{"formula": "TaWS2Se2", "sg": "P3m1", "xc": "rVV10", "V/N [A^3/atom]": 20.7}
{"formula": "Pb3Ge2Si", "sg": "P3m1", "case": "at 0.5 GPa", "xc": "PET-OMat-S (machine-learned potential)", "V/N [A^3/atom]": 32.3}
{"formula": "K2TlScBr6", "sg": "Fm-3m", "xc": "PET-OMat-S (machine-learned potential)", "V/N [A^3/atom]": 39.5}
{"formula": "β-Mg2Si", "xc": "r2SCAN", "V/N [A^3/atom]": 21.2, "observed": "volume = 21.34 Å³/atom (diffraction)"}
{"formula": "cubic CaTiO3", "sg": "#221", "xc": "r2SCAN", "V/N [A^3/atom]": 11.5, "observed": "CaTiO3 (Pnma): volume = 11.17 Å³/atom (diffraction)"}
{"formula": "Cd4S2SeTe", "sg": "R3m", "case": "-1% biaxial strain in the (0001) plane", "xc": "PET-OMat-S (machine-learned potential)", "V/N [A^3/atom]": 29.1}
{"formula": "orthorhombic Mg3Cd2Zn3Se8", "sg": "#35", "xc": "r2SCAN", "V/N [A^3/atom]": 25.5}
{"formula": "hexagonal MoSb", "sg": "#187", "xc": "PBEsol", "V/N [A^3/atom]": 19.3}
{"formula": "orthorhombic MgSn2O5", "sg": "#63", "case": "+1% strain applied along the [010] axis", "xc": "MACE-MPA-0+D3(BJ) (machine-learned potential)", "V/N [A^3/atom]": 13.2}
{"formula": "cubic Li3Bi", "xc": "MACE-MPA-0 (machine-learned potential)", "V/N [A^3/atom]": 19.0}
{"formula": "orthorhombic GeSiO4", "sg": "#20", "case": "-1% strain applied along the [001] axis", "xc": "PET-OMAD-S (machine-learned potential)", "V/N [A^3/atom]": 14.5}
{"formula": "trigonal InTlBi2", "sg": "#156", "xc": "SevenNet-l3i5 (machine-learned potential)", "V/N [A^3/atom]": 42.5}
{"formula": "orthorhombic TaWMo2Si8", "sg": "#35", "case": "6 GPa", "xc": "SevenNet-l3i5 (machine-learned potential)", "V/N [A^3/atom]": 13.5}
{"formula": "trigonal TiO2", "sg": "#152", "xc": "rigid-ion Morse (force field)", "V/N [A^3/atom]": 19.2, "observed": "TiO2 (P42/mnm): volume = 10.39 Å³/atom (300 K, diffraction)"}
{"formula": "hexagonal MoTe2", "case": "+1% strain applied along the [11-20] axis", "xc": "rev-vdW-DF2", "V/N [A^3/atom]": 25.8, "observed": "unstrained MoTe2 (P63/mmc): volume = 24.96 Å³/atom (diffraction)"}
{"formula": "monoclinic SnSi6C", "sg": "#8", "xc": "vdW-DF-cx", "V/N [A^3/atom]": 18.8}
{"formula": "rhombohedral Al3InN4", "sg": "#166", "case": "20 GPa", "xc": "PET-OMat-S (machine-learned potential)", "V/N [A^3/atom]": 8.8}
{"formula": "Si4C3Ge", "sg": "Amm2", "xc": "PET-MAD-S 1.6 (machine-learned potential)", "V/N [A^3/atom]": 12.5}
{"formula": "hexagonal ScAl3C3", "sg": "#194", "case": "-0.5% strain applied along the [0001] axis", "xc": "r2SCAN", "V/N [A^3/atom]": 11.5, "observed": "unstrained ScAl3C3 (P63/mmc): volume = 11.68 Å³/atom (diffraction)"}
{"formula": "tetragonal NbAs", "sg": "#109", "xc": "SevenNet-l3i5 (machine-learned potential)", "V/N [A^3/atom]": 17.9, "observed": "volume = 17.39 Å³/atom (diffraction)"}
{"formula": "IrRh", "sg": "P4/mmm", "case": "-2.25% biaxial strain in the (001) plane", "xc": "vdW-DF-cx", "V/N [A^3/atom]": 13.5}
{"formula": "CsCl-type RuSi", "sg": "#221", "case": "6 GPa", "xc": "PBEsol", "V/N [A^3/atom]": 12.1}
{"formula": "hexagonal GaBNP", "sg": "#187", "case": "+1% (0001) biaxial strain", "xc": "LDA", "V/N [A^3/atom]": 15.3}
{"formula": "β-Lu2Si2O7", "xc": "PBEsol", "V/N [A^3/atom]": 12.6, "observed": "volume = 12.51 Å³/atom (293 K, diffraction)"}